First-principles data

crystal	symmetry	case	experiment	theory	remark	result
tistarite (titanium sesquioxide)	-	-	volume = 10.44 Å³/atom (diffraction)	RPBE	-	V/N 10.8 Å3/atom
rhombohedral potassium metaborate	No. 167	-	volume = 14.37 Å³/atom (diffraction)	AM05	-	V/N 14.7 Å3/atom
monoclinic Ag7PbP3S12	No. 14	single point on the r2SCAN geometry	-	LC-ωPBE	-	theoretical direct band gap 7.44 eV
orthorhombic Fe3Al2Si4	No. 63	-	-	r²SCAN+rVV10	-	spin magnetic moment of Fe 0.00 Bohr magnetons
tetragonal La3Si2	No. 127	-	-	PBE+D3	-	enthalpy of formation -0.66 eV atom⁻¹
NdPO4	P21/c	-	shear modulus = 61 GPa (monazite), Young's modulus = 157 GPa (polycrystal)	r²SCANh	-	shear modulus of a randomly oriented polycrystal 63.6 GPa; isotropic modulus of elasticity E 164 GPa; isotropic transverse contraction ratio 0.288; elastic constant C11 276 GPa; elastic constant C12 73.8 GPa; elastic constant C13 77.4 GPa
chalcopyrite AGSe	No. 122	-	bulk modulus = 65 GPa (chalcopyrite)	vdW-DF2	-	incompressibility 40 GPa
cubic barium hexaboride	No. 221	-	volume = 11.11 Å³/atom (diffraction)	MS2	-	V/N 10.9 Å3/atom
defect chalcopyrite mercury gallium selenide	-	-	a = 5.715, c = 10.78 Å (defect chalcopyrite, 298 K)	RPBE	-	unit-cell parameter a 5.998 Å; c lattice constant 11.166 Å
rhombohedral LiCa3OsO6	No. 167	-	-	DFT (PBE)	-	enthalpy of formation -2.28 eV atom⁻¹
perovskite holmium cobaltite	-	-	a = 5.416, b = 7.375, c = 5.144 Å (diffraction, on the paper's own axes)	optB86b-vdW	-	unit-cell parameter a 5.465 Å; b-axis lattice constant 7.326 Å; c lattice constant 5.078 Å
tetragonal copper iron selenide	No. 111	-	-	rev-vdW-DF2	-	enthalpy of formation -0.25 eV atom⁻¹
thiospinel CuV2S4	-	-	-	vdW-DF3-opt2	-	spin magnetic moment of Cu 0.00 Bohr magnetons; spin magnetic moment of V 1.05 Bohr magnetons
trigonal cesium bismuth bromide	No. 164	based on the r²SCAN-rVV10 crystal structure	band gap = 2.5 eV	HISS	-	theoretical direct band gap 3.41 eV
spinel-type potassium tetracyanocadmate	-	-	-	rVV10	-	shear modulus of a randomly oriented polycrystal 2.16 GPa; isotropic modulus of elasticity E 6.23 GPa; isotropic transverse contraction ratio 0.444; elastic constant C11 22.8 GPa; elastic constant C12 16.5 GPa; elastic constant C13 16.5 GPa
rock-salt europium(II) sulfide	-	-	C11 = 130 GPa (ultrasonic velocity), C12 = 11 GPa (ultrasonic velocity)	B3LYP	-	shear modulus of a randomly oriented polycrystal 34.7 GPa; isotropic modulus of elasticity E 84.0 GPa; isotropic transverse contraction ratio 0.209; elastic constant C11 110 GPa; elastic constant C12 17.2 GPa; elastic constant C13 17.2 GPa
rock-salt VO	Fm-3m	-	-	AM05	-	theoretical band gap 0.00 eV
orthorhombic LiEuPSe4	No. 40	-	-	r2SCAN meta-GGA	-	enthalpy of formation -1.05 eV atom⁻¹
rock-salt SrS	Fm-3m	-	volume = 27.27 Å³/atom (diffraction)	optB86b-vdW	-	V/N 27.0 Å3/atom
orthorhombic Cs2Sb	No. 62	-	a = 15.985, b = 6.319, c = 10.995 Å (diffraction, on the paper's own axes)	vdW-DF-cx	-	unit-cell parameter a 15.924 Å; b-axis lattice constant 6.267 Å; c lattice constant 11.079 Å
Gd(NO3)(OH)2	P21	-	-	LAK	-	net spin moment 0.78 μ_B/atom
gallium(III) phosphide	-	-	bulk modulus = 89.3 GPa	r²SCAN+D3	-	incompressibility 90 GPa
cubic vanadium	No. 229	-	a = 3.039 Å (bcc)	r²SCAN0	-	unit-cell parameter a 3.018 Å
monoclinic Cu2GeS3	Cc	-	-	revPBE	-	incompressibility 65 GPa
tetragonal Cs2PdSe8	No. 142	-	-	r²SCAN-L	-	V/N 34.6 Å3/atom
rhombohedral zinc germanate	-	-	a = 14.27, c = 9.581 Å (diffraction)	r²SCAN+D4	-	unit-cell parameter a 14.206 Å; c lattice constant 9.497 Å
Ti2AlC MAX phase	P63/mmc	-	-	optB86b-vdW	-	net spin moment 0.00 μ_B/atom
hexagonal Nd3Ni13B2	No. 191	-	-	HSEsol	4f moments left out	spin magnetic moment of Ni 0.76 Bohr magnetons
L12-ordered CrPt3	-	-	a = 3.873 Å (diffraction)	revPBE+D3	-	unit-cell parameter a 3.853 Å
rhombohedral nickel orthotellurate	No. 146	-	a = 5.109, c = 13.767 Å (292 K, diffraction)	rev-vdW-DF2	-	unit-cell parameter a 5.118 Å; c lattice constant 13.828 Å
Pb3(B3O7)(NO3)	Pnma	-	a = 10.348, b = 7.891, c = 11.212 Å (293 K, diffraction, on the paper's own axes)	DFT (PBEsol)	-	unit-cell parameter a 10.406 Å; b-axis lattice constant 8.072 Å; c lattice constant 11.019 Å
body-centered cubic tantalum metal	-	-	C44 = 82.5 GPa (bcc, 298 K)	optB88-vdW	-	elastic constant C33 262 GPa; elastic constant C44 64.8 GPa; elastic constant C66 64.8 GPa